| crystal | symmetry | system | theory | result | measured |
|---|---|---|---|---|---|
| KHI2 | No. 140 | - | HISS | theoretical minimum direct energy gap 5.140 eV | - |
| In2Ga2AlP5 | No. 160 | - | evGW0@r2SCAN | theoretical minimum direct energy gap 1.949 eV | - |
| YSO | No. 64 | - | HSE06 | theoretical minimum direct energy gap 3.109 eV; m_h* (harmonic average over directions) 0.565 mₑ; shear modulus (VRH average) 53.95 GPa; modulus of elasticity (Hill average) 138.9 GPa; Hill-averaged Poisson ratio 0.287; aggregate compressional wave velocity V_P 6.267 km s⁻¹ | - |
| ordered CdSe0.6Te0.4 | No. 44 | -1.6% (010) biaxial strain | PBEsol | theoretical minimum direct energy gap 0.352 eV | CdSe0.6Te0.4 (hexagonal, P63mc): band gap = 1.55 eV (film, optical absorption) |